Calculated properties

potassium hexafluorobismuthate [P42/mcm], external pressure of 2 GPa
functional: WC
volume: 16.7 Å³ per atom
experiment: KBiF6 (P-4c2) at ambient pressure: volume 17.33 Å³/atom (diffraction)

In2 S1 Se1 [P-3m1], -1.5% biaxial strain parallel to (0001)
functional: PBE+D3(BJ)
volume: 27.3 Å³ per atom

Nb2O5 [P21/m], -1.2% uniaxial strain along [100]
functional: PBE+D3(BJ)
volume: 12.7 Å³ per atom
experiment: unstrained Nb2O5 (C2/c): volume 11.91 Å³/atom (diffraction)

Ag1 Cu1 Hf4 [C2/m]
functional: DFT (PBEsol)
volume: 19.0 Å³ per atom

Ag1 Al1 Cu2 Li4 [R-3m]
functional: DFT (PBEsol)
volume: 13.5 Å³ per atom

C5 Si4 Sn1 [P3m1]
functional: DFT (r2SCAN)
volume: 11.4 Å³ per atom

Er3 Gd1 S5 Se1 [P21/m]
functional: PBE+U
volume: 23.6 Å³ per atom

O6 Pb2 Sn1 Ti1 [I4/m]
functional: DFT (r2SCAN)
volume: 12.9 Å³ per atom

Ba2Ag2CSe [P-6m2], at 0.5 GPa
functional: DFT (PBEsol)
volume: 24.1 Å³ per atom

Cd3 Mg5 S8 [P222], ε_[100] = -0.5%, uniaxial
functional: DFT (PBEsol)
volume: 23.3 Å³ per atom

Au1 Hg1 Pd2 [Fm-3m]
functional: DFT (LDA)
volume: 16.0 Å³ per atom

Li1 Na1 O4 [P2/m]
functional: DFT (PBEsol)
volume: 10.8 Å³ per atom

Ge1 Si2 Sn1 [P3m1], +0.8% biaxial strain parallel to (11-20)
functional: GFN1-xTB (tight binding)
volume: 25.0 Å³ per atom

C3Si3N8 [R-3m]
functional: PET-MAD-S 1.6+D3(BJ) (machine-learned potential)
volume: 6.8 Å³ per atom

WMoO6 [Cmm2]
functional: PET-OMAD-S (machine-learned potential)
volume: 14.0 Å³ per atom

rocksalt aluminum antimonide [Fm-3m]
functional: DFT (PBEsol)
volume: 23.1 Å³ per atom
experiment: AlSb (F-43m): volume 28.86 Å³/atom (diffraction)

WN [P63mc]
functional: PBE+SOC
volume: 11.9 Å³ per atom
experiment: WN (P-6m2): volume 10.23 Å³/atom (diffraction)

Ge1 In6 S1 [P-6m2]
functional: DFT (PBEsol)
volume: 30.1 Å³ per atom

Bi1 La1 O6 Ti1 [P312]
functional: SevenNet-l3i5 (machine-learned potential)
volume: 14.7 Å³ per atom

Cu1 Zn1 [R-3m], +0.75% biaxial strain parallel to (0001)
functional: MACE-MPA-0 (machine-learned potential)
volume: 13.2 Å³ per atom
experiment: unstrained Cu1 Zn1 (Pm-3m): volume 12.77 Å³/atom (diffraction)

Mg1 O2 Zn1 [P-6m2], -0.75% biaxial strain parallel to (10-10)
functional: DFT (PBEsol)
volume: 11.1 Å³ per atom

CuAlTe2 [P3m1]
functional: DFT (PBE)
volume: 28.6 Å³ per atom

S3 Se2 Zn5 [R3m], external pressure of 3 GPa
functional: DFT (PBEsol)
volume: 19.7 Å³ per atom

Pb5 S4 Se1 [R-3m], ε_[1-100] = -0.8%, uniaxial
functional: DFT (PBE)
volume: 27.6 Å³ per atom